When CuSeO4 (space group Pnma) is calculated with r²SCAN (remark: without LO-TO splitting), the maximum zone-center phonon frequency (no LO-TO splitting) is 898 1/cm. We ran r²SCAN on monoclinic Ca2PtRhO6 (space group C2/m) (remark: without LO-TO splitting) and found that its maximum zone-center phonon frequency (no LO-TO splitting) is 667 1/cm. When Rb8Ga5H15 (space group Fd-3) is calculated with r²SCAN (remark: without LO-TO splitting), the maximum zone-center phonon frequency (no LO-TO splitting) is 1671 1/cm. We ran r²SCAN on La3RhO6 (space group R-3) (remark: without LO-TO splitting) and found that its maximum zone-center phonon frequency (no LO-TO splitting) is 543 1/cm. We ran r²SCAN+rVV10 on orthorhombic Ca3SbP (space group Pmmn) (remark: without LO-TO splitting) and found that its maximum zone-center phonon frequency (no LO-TO splitting) is 276 1/cm. We ran r²SCAN on orthorhombic KBeF3 (space group P212121) (remark: without LO-TO splitting) and found that its maximum zone-center phonon frequency (no LO-TO splitting) is 959 1/cm. We ran r²SCAN on orthorhombic KCuAlF6 (space group Pnma) (remark: has imaginary modes; without LO-TO splitting) and found that its maximum zone-center phonon frequency (no LO-TO splitting) is 684 1/cm. When orthorhombic Ca2BiTaO6 (space group Cmc21) is calculated with r²SCAN (remark: without LO-TO splitting), the maximum zone-center phonon frequency (no LO-TO splitting) is 865 1/cm. We ran r²SCAN+U on monoclinic Ca2NiIrO6 (space group P21/c) (remark: without LO-TO splitting) and found that its maximum zone-center phonon frequency (no LO-TO splitting) is 725 1/cm. We ran r²SCAN+rVV10 on triclinic BaBS3 (space group P1) (remark: without LO-TO splitting) and found that its maximum zone-center phonon frequency (no LO-TO splitting) is 951 1/cm. We ran r²SCAN+rVV10 on triclinic C7H6BFO3 (space group P-1) (remark: without LO-TO splitting) and found that its maximum zone-center phonon frequency (no LO-TO splitting) is 3394 1/cm. We ran r²SCAN on Nb12O29 (space group C2/m) (remark: has imaginary modes; without LO-TO splitting) and found that its maximum zone-center phonon frequency (no LO-TO splitting) is 956 1/cm. Experiment gives Nb12O29 (C2/m) a highest zone-centre phonon of 985 cm⁻¹ (powder, 295 K, Raman).